Computed values

TaIr (I41/amd)
functional: PET-OMat-S (machine-learned potential)
cell volume per atom: 16.2 A^3/atom
experimental value: TaIr (Pmma): volume = 15.47 Å³/atom (diffraction)